DFT results

[PET-OMat-S (machine-learned potential)] AsCoPd (space group P4/nmm, No. 129): average volume per atom = 14.1 A^3/atom
[PBEsol] Fe6SnTl (space group P4/mmm, No. 123): D(E) averaged from about 0.2 eV below to about 0.2 eV above EF = 0.915 states/eV per atom, spin polarization ratio near the Fermi energy = -45.52 %, largest atomic spin magnetic moment = 2.557 Bohr magnetons, MAE per atom (> 0 for easy axis) = -0.002 meV/atom, uniaxial magnetocrystalline anisotropy constant Ku (positive for easy axis) = -0.026 MJ/m³, orbital magnetic moment of the most magnetic element = 0.070 Bohr magnetons
[PBEsol] Ba2O6UZn (space group Fm-3m, No. 225): calculated density = 7.699 g/cm3, average distance from each atom to its closest neighbor = 2.250 Å, a-axis length = 8.347 Å, average nearest-neighbor distance at the 6-coordinate Zn site = 2.102 Å [observed: a = 8.397 Å (experimental value quoted from Galasso)]
[HSE06] hexagonal LiO, uniaxial strain ∥ [1-100]: +1.5%, transverse dimensions constant: average distance from each atom to its closest neighbor = 1.777 Å, distance from lithium to the closest atom in its first coordination shell = 1.962 Å, maximum distance from Li to its first-shell neighbors = 2.170 Å
[MS2] CaNa2Se4Si (space group I-42m, No. 121) (remark: doubtful: it includes the strain energy of another functional's geometry): formation enthalpy = -1.15 eV/atom
[PET-MAD-S 1.6 (machine-learned potential)] B2Ga2N5Sc (space group R3m, No. 160) (remark: without LO-TO splitting): maximum zone-center phonon frequency (no LO-TO splitting) = 1189 cm-1
[OFR2] SZr2 (space group P63/mmc, No. 194), at p = 2.5 GPa: D(E) averaged from about 0.2 eV below to about 0.2 eV above EF = 0.414 states/eV per atom
[r²SCAN] Co8Nb2TaW (space group P3m1, No. 156): D(E) averaged from about 0.4 eV below to about 0.4 eV above EF = 1.404 states/eV per atom, isotropic shear modulus μ (Hill approximation) = 114.5 GPa, aggregate Young's modulus Y (VRH) = 301.3 GPa, second-order elastic constant C11 = 470.7 GPa, second-order elastic constant C12 = 186.0 GPa, second-order elastic constant C13 = 168.4 GPa